ordered Sn0.5Ge0.25Si0.25, (010) slab, about 8 Å thick (on the ordered crystal's own axes), with Pb for the outermost Ge / r²SCAN / density of states within about 0.2 eV of the Fermi level 0.432 states/eV per atom
PbO (Pmn21), 2D sheet, 3 layers / LDA / ionization energy 4.89 eV
B3N2P (Imm2), (100) surface, 8.3 Å film / PET-OMat-S+D3(BJ) (machine-learned potential) / surface energy 1.51 J/m2
CdTe, (110) film, about 9 Å thick / PBEsol / electron affinity 3.85 eV
NiCuSe2S2 (P2/m) / MACE-MPA-0 (machine-learned potential) / lowest optical phonon at the zone centre (negative if imaginary) 52.55 cm⁻¹
tetragonal HfO2, (100) surface, 10.7 Å film / PBEsol / surface energy 1.26 J/m2
Ge7C (P-43m) / PBEsol (remark: doubtful: it includes the strain energy of another functional's geometry) / energy of mixing from C and Ge in the Fd-3m structure 316.2 meV/atom
PdSn (Pnma), (010) surface, 7.8 Å film / PBE (remark: doubtful: it includes the strain energy of another functional's geometry) / surface energy 1.05 J/m2
InGa2P2As (Imm2) / PBEsol / volume 22.6 Å³/atom
ordered Rb0.5K1.5SeBr3Cl3 (R3m) / r2SCAN+D3(BJ) / energy of formation -1.28 eV/atom
Cd3AuP6 (P-1) / PBE+D3 (remark: doubtful: it includes the strain energy of another functional's geometry) / energy of formation -0.04 eV/atom
La2Cu2In (P4/mbm) / PET-OMat-S (machine-learned potential) / volume 24.4 Å³/atom; vs observed: volume 24.39 Å³/atom (diffraction)
TiSiO4 (F-43m) / HSE06 / calculated band gap 5.87 eV
CaLi2, (10-10) slab, about 11 Å thick / PBE / density of states within about 0.2 eV of the Fermi level 0.724 states/eV per atom
bcc Au / LDA / density of states within about 0.2 eV of the Fermi level 0.235 states/eV per atom / mean Fermi velocity 16.63 10⁵ m/s
Ba2NaOsO6 (Fm-3m), neutral H interstitial, 30-atom cell / r²SCAN (remark: doubtful) / density of states within about 0.4 eV of the Fermi level 0.337 states/eV per atom / spin polarisation near the Fermi level 89.90 %